Crystal  Symmetry  System  Method  Remark  Result  lab value
ZnIn2GeN4  No. 121  -  DFT (r2SCAN)  -  largest eigenvalue of κ_lat (r2SCAN, phonon BTE, T = 300 K) 38.95 W m-1 K-1; lattice contribution to the thermal conductivity at 300 K (directional average, single isotope per element, r2SCAN + BTE) 40.29 W m-1 K-1; relative weight of four-phonon processes in the scattering of heat-conducting phonons at 300 K (r2SCAN Boltzmann transport) 4.3 %; phonon mean-free-path at a normalised accumulated thermal conductivity of 0.5 at 300 K (Peierls–Boltzmann equation, r²SCAN) 204.4 nm; lattice thermal conductivity along the a axis at 300 K from the Boltzmann transport equation with r2SCAN 38.94 W m-1 K-1; component of the lattice thermal conductivity tensor along b at 300 K (DFT-r2SCAN, BTE) 38.94 W m-1 K-1  -
Zr2Zn  No. 139  -  DFT (r2SCAN)  -  enthalpy of formation -0.2 eV/atom  -
InSe  I4/mmm  -  r2SCAN+rVV10  -  spectral width of the hyperbolic region 0.00 eV; chroma C* 5; color coordinate L* 76; CIELAB a* -4; b* component in CIE L*a*b* color space 2; flat-surface solar absorptance 57 %  -
Zr3SnO8  No. 3  (010) facet  DFT (r2SCAN)  -  surface formation energy 1.4 J m-2  -
NdVO3  P21/m  -  harmonic phonons in HSE06 (with PBEsol+U's Born charges)  -  average phonon frequency (HSE06) 336 cm⁻¹; HSE06 zero-point energy 62.4 meV atom⁻¹; HSE06-calculated lowest vibrational frequency among modes that double the unit cell (negative for an unstable mode) 69 cm⁻¹; maximum phonon frequency (HSE06) 712 cm⁻¹; one-dimensional root-mean-square displacement of oxygen at 0 K (HSE06) 0.0551 angstrom; HSE06 mean force constant of O 178 N/m  -
ziesite (copper pyrovanadate)  -  -  DFT (r2SCAN)  -  maximum local magnetic moment 0.66 μ_B; μ_0M_s 0.00 T; magnetic energy difference ΔE = E_other − E_FM (lowest-energy other order) -17 meV per magnetic atom  Cu2V2O7 (Fdd2): ordered moment 0.93 μB (for Cu, neutron diffraction)
Nb4Re2N  No. 227  -  DFT (r2SCAN)  -  mass per unit volume 11.76 g/cm³; decomposition energy ΔE_d (compound minus competing phases) 203 meV atom⁻¹; atomisation energy per atom 6.97 eV/atom; DOS(E_F) 0.95 per eV per atom  -
ZrOSe  No. 198  -  DFT (r2SCAN)  -  lattice thermal conductivity along the a axis at 300 K from the Boltzmann transport equation with r2SCAN 8.09 W m-1 K-1; component of the lattice thermal conductivity tensor along b at 300 K (DFT-r2SCAN, BTE) 8.09 W m-1 K-1; phonon thermal conductivity along the c axis at 300 K from r2SCAN Boltzmann transport calculations 8.09 W m-1 K-1; phonon mean-free-path at a normalised accumulated thermal conductivity of 0.5 at 300 K (Peierls–Boltzmann equation, r²SCAN) 49.2 nm; lattice contribution to the thermal conductivity at 300 K (directional average, single isotope per element, r2SCAN + BTE) 8.38 W m-1 K-1; relative weight of four-phonon processes in the scattering of heat-conducting phonons at 300 K (r2SCAN Boltzmann transport) 2.6 %  -
Pd4Si  No. 65  -  DFT (r2SCAN)  -  minimum eigenvalue of the electron-phonon resistivity tensor ρ_e-ph at 300 K 5.49 μΩ·cm  -
half-Heusler ThNiSn  -  -  DFT (r2SCAN)  -  largest eigenvalue of κ_lat (r2SCAN, phonon BTE, T = 300 K) 6.58 W m-1 K-1  -
WRu4Ga3  No. 229  -  DFT (r2SCAN)  -  average volume per atom 14 A^3/atom  -
ScMgGa2  No. 123  -  DFT (r2SCAN)  -  mass per unit volume 4.83 g/cm³; decomposition energy ΔE_d (compound minus competing phases) -14 meV atom⁻¹; atomisation energy per atom 3.35 eV/atom; DOS(E_F) 0.27 per eV per atom  -
Sc2SbSe  No. 59  (012) facet  DFT (r2SCAN)  -  E_vac − E_F 3.1 eV  -
CsCuZrS3  No. 63  -  hybrid DFT (HSE06)  -  total magnetic moment per atom 0.0 μ_B/atom  -
Sr4Pd5As3  No. 187  -  DFT (r2SCAN)  -  total magnetic moment per atom 0.0 μ_B/atom  -
Sc3Ni4Si4  No. 71  start: r²SCAN  G₀W₀@r2SCAN  -  G0W0 quasiparticle weight at the Fermi level (r2SCAN starting point) 0.66; G0W0 band narrowing at the Fermi level (r2SCAN starting point) 3 %; width of the occupied bands in r²SCAN-based single-shot GW 6.63 eV  -
Sr2CuGeSi2  Fmmm  (012) surface  DFT (r2SCAN)  -  E_vac − E_F 3.4 eV  -
La2ZnFeO6  R-3  -  DFT (r2SCAN)  the magnetic order is undecided  maximum local magnetic moment 1.70 μ_B; μ_0M_s 0.00 T; magnetic energy difference ΔE = E_other − E_FM (lowest-energy other order) -6 meV per magnetic atom  -
LaGeSe3  No. 14  -  AMSET without the carriers' screening of phonons (r2SCAN's bands fitted to HSE06's, with spin-orbit coupling)  -  hole mobility at 900 K (AMSET) 2 cm² V⁻¹ s⁻¹; AMSET power factor S²σ at optimal hole doping at 900 K 2.9 μW/(cm K²); AMSET thermopower at 900 K for 10¹⁹ cm⁻³ hole doping 464 μV/K; p-type zT_max at 900 K for an assumed κ_lat 0.23; second-best-axis μ_p at 900 K computed with AMSET 2 cm² V⁻¹ s⁻¹; polar optical phonon scattering rate of holes in the pure crystal at 900 K 510.8 per ps  -
Hf6PtC4  No. 12  -  DFT (r2SCAN)  -  total magnetic moment per atom 0.0 μ_B/atom  -
Sc8OsPt2  No. 12  (11-1) facet  DFT (r2SCAN)  -  surface formation energy 1.4 J m-2  -
B2 YMg  Pm-3m  -  DFT (r2SCAN)  -  total magnetic moment per atom 0.0 μ_B/atom  -
In2AlP3  No. 119  -  r2SCAN+rVV10  -  average volume per atom 24 A^3/atom  -
YMgIn  P-62m  -  DFT (r2SCAN)  -  bulk modulus 58 GPa  -
M'-type thulium tantalate  -  -  r2SCAN+rVV10  4f levels left out  calculated E_gap 4.6 eV  -
TlSn2Se3  P-3m1  -  r2SCAN+rVV10  -  average volume per atom 27 A^3/atom  -
Zr2Fe3Al  No. 194  -  DFT (r2SCAN)  -  mass per unit volume 6.83 g/cm³; decomposition energy ΔE_d (compound minus competing phases) -8 meV atom⁻¹; atomisation energy per atom 5.14 eV/atom; DOS(E_F) 0.57 per eV per atom  -
HgGaSbTe  No. 160  -  hybrid DFT (HSE06)  -  calculated min. direct gap 0.22 eV  -
1T-zirconium disulfide  -  -  r2SCAN+D4  -  bulk modulus 34 GPa  bulk modulus 32.7 GPa (powder, synchrotron XRD without pressure medium)
Ag2CdZn3Ga2Se8  P1  -  DFT (r2SCAN)  -  calculated E_gap 1.3 eV  -
Sr2VBr6  C2/m  -  r2SCAN+U+rVV10  -  average volume per atom 31 A^3/atom  -
Ba2Cu3O5  No. 65  -  r2SCAN+U  -  shear modulus G 50 GPa; Young's modulus 129 GPa  -